Calculated properties

Cu2ZnSnSe4 (space group I-42m) / PET-OMAD-S (machine-learned potential) (remark: without LO-TO splitting) / highest zone-center phonon 222 cm-1 [experiment: Cu2ZnSnSe4 (I-4): highest zone-centre phonon 236 cm⁻¹ (powder, Raman)]
monoclinic Ag2ZnSiO4 (space group Pc, #7), +1.5% biaxial strain in the (001) plane / HSE (remark: without LO-TO splitting) / highest zone-center phonon 922 cm-1
cubic Hf-Ru-Rh-Al compound HfRuRhAl (space group F-43m, #216) / r²SCAN (remark: without LO-TO splitting) / highest zone-center phonon 285 cm-1
rhombohedral VTiCN (space group R3m, #160), at 7.5 GPa / HSE (remark: without LO-TO splitting) / highest zone-center phonon 758 cm-1
cubic cesium gallium hydride (CsGaH4) (space group F-43m, #216) / LDA (remark: without LO-TO splitting) / highest zone-center phonon 1786 cm-1
SiTe2 (space group Ibam), +1.5% biaxial strain in the (001) plane / LDA (remark: without LO-TO splitting) / highest zone-center phonon 400 cm-1
hexagonal titanium sulfide (Ti2S) (space group P63/mmc, #194) / HISS (remark: without LO-TO splitting) / highest zone-center phonon 378 cm-1
PtFe2Ni (space group R-3m) / GGA-PBEsol (remark: without LO-TO splitting) / highest zone-center phonon 268 cm-1